At the DFT-LDA level, cristobalite-type GeO2 in P41212 (remark: doubtful: it includes the strain energy of another functional's geometry) shows a formation energy of -1.88 eV/atom. When GeO2 (phase not stated) is measured, the formation enthalpy is -535 kJ/mol. According to HISS, the (100) surface of YSc2N3 in P21/m (11.3 Å film) (remark: doubtful: it includes the strain energy of another functional's geometry) has a surface energy of 3.31 J/m2. According to GGA-PBEsol, ThCu2P2 in P-3m1 has a formation energy of -0.80 eV/atom. According to DFT-LDA, NiAl2 in C2/m has a formation energy of -0.29 eV/atom. According to Stillinger-Weber (force field), CdZnS2 in Pmn21 has a volume of 22.2 Å³/atom. At the vdW-DF-cx level, neutral chromium on the niobium site in Nb2CrMn in P4/mmm (32-atom supercell, elemental reference states) (remark: doubtful: it includes the strain energy of another functional's geometry) shows a formation energy of 0.80 eV. According to HSE, a neutral Ge vacancy (site 2 of 7) in Ge7Si4C3 in R3m (42-atom cell, from the pure elements) (remark: doubtful: it includes the strain energy of another functional's geometry) has a formation energy of 1.75 eV. At the TM level, Bi2S2Se (0 1 0) in Immm (film thickness 11.1 Å) shows an electron affinity of 4.06 eV. At the r²SCAN level, Zr8Al3In in Imm2 shows a density of states within about 0.4 eV of the Fermi level of 0.873 states/eV per atom, a shear modulus (Hill average) of 55.16 GPa, a Young's modulus (Hill average) of 141.1 GPa, an energy of mixing from Zr2In and Zr2Al in the P63/mmc structure of 3.413 meV/atom, a Poisson's ratio (Hill average) of 0.279 and a longitudinal speed of sound in a polycrystal of 5.437 km/s. At the rev-vdW-DF2 level, ZrTa3Ir4Si4 in Pm shows a density of states within about 0.4 eV of the Fermi level of 0.410 states/eV per atom. At the PBEsol+DMFT level, YFeIn5 in Pmmm shows a largest lasting moment of a d shell in the paramagnet of 1.076 μB and a largest instantaneous moment of a d shell of 1.999 μB. At the r2SCAN+D3(BJ) level, Ag2SnSTe2 (1 0 0) in Cmc21 (film thickness 13.2 Å) shows a surface energy of 0.24 J/m2. At the DFT-LDA level, ScAuIn (11-20) in P-6m2 (film thickness 4.7 Å) (remark: doubtful) shows a density of states within about 0.2 eV of the Fermi level of 1.340 states/eV per atom. At the GAM level, Nb6Co5Rh in C2/m shows a calculated band gap of 0.00 eV. At the DFT-LDA level, the (001) surface of CaTiF6 in Fm-3m (8.2 Å film) shows an electron affinity of 4.67 eV. According to r2SCAN+D3(BJ)-ATM, Ga substituting for In (site 2 of 6) in In6Se5S in P3m1 (1 in 18) has a substitution energy of 0.05 eV. At the MACE-MPA-0 (machine-learned potential) level, a substitutional sodium atom in Au (substituted fraction x = 1/27) shows a substitution energy of -0.74 eV. According to B3PW91, PbCaZnS3 in Cmcm has an onset of strong absorption (10 per μm) of 3.861 eV, a reflectance at 589 nm of 20.02 %, a refractive index at 589 nm of 2.619, an extinction coefficient at 589 nm of 0.000, a refractive index at 193 nm of 2.008 and an extinction coefficient at 193 nm of 2.347. According to HSE12s, AuZn5 (0 1 0) in P21/m (film thickness 4.0 Å) has a density of states within about 0.2 eV of the Fermi level of 0.405 states/eV per atom. According to GGA-PBEsol, Ti4CrAlC2 in P-6m2 has a lowest optical phonon at the zone centre (negative if imaginary) of 81.61 cm⁻¹. At the GGA-PBEsol level, Ca2Rh2Sb in C2/c shows an elastic Debye temperature of 279.1 K. At the PET-MAD-S 1.6 (machine-learned potential) level, MgAgCu2 in I4/mmm shows a shear modulus (Hill average) of 44.23 GPa, a Young's modulus (Hill average) of 114.3 GPa, an elastic constant C11 of 124.1 GPa, an elastic constant C12 of 71.53 GPa, an elastic constant C13 of 78.25 GPa and an elastic constant C33 of 120.8 GPa. At the vdW-DF3-opt1 level, the (110) surface of Ca2Nb2O7 in C2/m (10.9 Å film) shows an electron affinity of 2.81 eV. According to r²SCAN, PaO2 in Fm-3m has a volume of 13.4 Å³/atom. When it is measured, the volume is 13.90 Å³/atom (diffraction).